Simulation summary

With HSE03, we obtain for the neutral point defect V_Zn (site 1 of 2) in ZnCdO₂ (P3m1) (32-atom cell) a calculated widest gap near the Fermi level of 0.331 eV, a calculated gap between filled and empty levels of 0.316 eV, a net spin moment of the cell of 2 μB and a largest spin moment on one atom of 0.487 μB.
Calculations on AlGaN₂ (Cm) with HSE06@PBE yield a calculated widest gap near the Fermi level of 4.054 eV and a calculated gap between filled and empty levels of 4.054 eV.
Calculations on a neutral O vacancy (site 1 of 2) in HfZrSi2O8 (I-4m2) (36-atom cell) with GGA-PBE yield a calculated widest gap near the Fermi level of 2.861 eV and a calculated gap between filled and empty levels of 2.861 eV.
With HSE06@PBE, we obtain for the point defect N_O in calcite-type GaBO₃ (4.17% N) (remark: doubtful) a calculated widest gap near the Fermi level of 3.510 eV.
Experimentally, undoped ZnS (sphalerite, F-43m) has a band gap of 3.6 eV. With GGA-PBEsol, we obtain for the point defect P_S in zinc-blende ZnS (12.5% P) a calculated widest gap near the Fermi level of 1.560 eV and a calculated gap between filled and empty levels of 0.000 eV.
In experiments on CsIO3 (R3m), the band gap is 4.2 eV (powder). With HSE, we obtain for CsIO3 (R3m) a calculated widest gap near the Fermi level of 4.301 eV and a calculated gap between filled and empty levels of 4.301 eV.
With r²SCAN+D3(BJ), we obtain for GaInSe₂ (P3̄m1) (under -1.2% of biaxial strain in the (0001) plane) a calculated widest gap near the Fermi level of 1.139 eV and a calculated gap between filled and empty levels of 1.139 eV.
Calculations on Se substituting for Cl in α-BeCl2 (Ibam) (12.5% Se) with PBE+D3(BJ) yield a calculated widest gap near the Fermi level of 4.302 eV and a calculated gap between filled and empty levels of 0.933 eV.
Calculations on a neutral Te vacancy (site 4 of 5) in MgZn4Te5 (Cm) (30-atom cell) with GGA-PBE yield a calculated widest gap near the Fermi level of 1.421 eV and a calculated gap between filled and empty levels of 1.421 eV.
Experimentally, undoped GaP (F-43m) has a band gap of 2.24 eV (300 K). With WC, we obtain for the point defect Pb_Ga in cubic GaP (1 in 16) a calculated widest gap near the Fermi level of 0.708 eV and a calculated gap between filled and empty levels of 0.000 eV.
Calculations on Cu substituting for Mg (next to 2 As and 3 Br) in Mg4AsBr3Cl2 (P-62m) (6.25% Cu) with HSE (remark: doubtful: the cell's symmetry or starting geometry may have kept it from a lower structure) yield a calculated widest gap near the Fermi level of 1.724 eV, a calculated gap between filled and empty levels of 1.115 eV and a largest spin moment on one atom of 0.296 μB.
Experiment gives undoped CdCl2 (R-3m) a band gap of 6.4 eV (single crystal, near-normal-incidence reflectance). With vdW-DF-cx, we obtain for Zn substituting for Cd in CdCl2 (C2/m) (1 in 12) a calculated widest gap near the Fermi level of 3.511 eV and a calculated gap between filled and empty levels of 3.511 eV.